Simulation summary

According to HSE06, ordered Sn0.5Ge0.5Se0.5Te0.5 (space group Pmm2) (-0.75% biaxial strain in the (001) plane) (remark: doubtful: the step to a band edge, which was taken from another method's bands, may not hold here) has a computed band gap E_g of 0.0 eV.

According to PBE+D3(BJ), AlB7Sb8 (space group P-6m2) (remark: doubtful) has an electronic density of states near the Fermi level (within about 0.4 eV) of 0.106 states/eV per atom.

According to SevenNet-l3i5 (machine-learned potential), ScN (space group P63/mmc) has a compression modulus of 193 GPa. When ScN (Fm-3m) is measured, the bulk modulus is 221 GPa (powder, synchrotron XRD in a diamond anvil cell to 53.9 GPa).

According to r²SCAN, AlHf3SnZr3 (space group R-3) has a computed band gap E_g of 0.0 eV.